PET-MAD-S 1.6+D3(BJ) (machine-learned potential) run on molybdenum sulfide selenide in P-3m1, (0001) in-plane biaxial strain of +1.2% finished: volume = 19.7 Å³/atom
PET-OMAD-S (machine-learned potential) run on zinc fluoride in Fm-3m, P = 2.5 GPa finished: volume = 10.2 Å³/atom; vs observed: ZnF2 (P42/mnm) at ambient pressure: volume 11.55 Å³/atom (diffraction)
MS2 run on sphalerite (zinc sulfide), uniaxial [111] strain of +1.5% finished: volume = 19.8 Å³/atom; vs observed: unstrained ZnS (F-43m): volume 20.51 Å³/atom (diffraction)
PBEsol run on ordered AlAs0.5Sb0.5 in R3m finished: volume = 26.0 Å³/atom
MACE-MPA-0 (machine-learned potential) run on Ga3AlN3P in P3m1 finished: volume = 13.3 Å³/atom
r2SCAN run on ordered MgGe0.5Si0.5N2 in Pc, P = 10 GPa finished: volume = 10.6 Å³/atom
r2SCAN run on Cd4SeSTe2 in Pm finished: volume = 31.1 Å³/atom
PBEsol run on MnFe2Pd3Ni6 in Pmm2 finished: volume = 11.9 Å³/atom
PBEsol run on AgCu2Al in P3m1 finished: volume = 13.5 Å³/atom
SevenNet-0 (machine-learned potential) run on Pb3CdS4 in Pmmm, (001) in-plane biaxial strain of +1% finished: volume = 25.8 Å³/atom
rev-vdW-DF2 run on WO2Cl2 in Pmc21, -2% uniaxial strain along [100] finished: volume = 23.3 Å³/atom
MACE-MPA-0 (machine-learned potential) run on SiGe in R-3m, -1.5% biaxial strain in the (11-20) plane finished: volume = 21.3 Å³/atom
MACE-MPA-0 (machine-learned potential) run on GeSi8C in Imm2 finished: volume = 18.4 Å³/atom
r2SCAN run on Ta2NbWMo2 in Cmm2, (100) in-plane biaxial strain of +1% finished: volume = 16.9 Å³/atom
PBE run on Ge3Si11 in Imm2, P = 6 GPa finished: volume = 19.8 Å³/atom
MACE-MPA-0 (machine-learned potential) run on BiIn3O6 in R3, (11-20) in-plane biaxial strain of +2% finished: volume = 14.4 Å³/atom
LDA run on zincblende cadmium telluride, P = 2 GPa finished: volume = 31.9 Å³/atom; vs observed: CdTe (F-43m) at ambient pressure: volume 34.01 Å³/atom (diffraction)
MEAM (force field) run on fcc nickel, (111) in-plane biaxial strain of -0.5% finished: volume = 10.8 Å³/atom; vs observed: unstrained Ni (Fm-3m): volume 10.94 Å³/atom (293 K, diffraction)
LDA run on trigonal Se in P3221 (remark: doubtful: it relaxed to a cell whose proportions differ from the given one's by over 8%) finished: volume = 23.0 Å³/atom; vs observed: volume 27.10 Å³/atom (diffraction)
optB88-vdW run on ZrNbGe2Si2 in C2 finished: volume = 17.0 Å³/atom
PET-OMat-S (machine-learned potential) run on Li3Nb2Ir3B in R3m finished: volume = 13.2 Å³/atom
PBE run on MgSiN2 in P3m1 finished: volume = 11.1 Å³/atom
SevenNet-l3i5 (machine-learned potential) run on Hf2ZrC3 in Cmcm finished: volume = 12.8 Å³/atom
PBE+U run on NaMnZrF7 in Cmcm finished: volume = 15.0 Å³/atom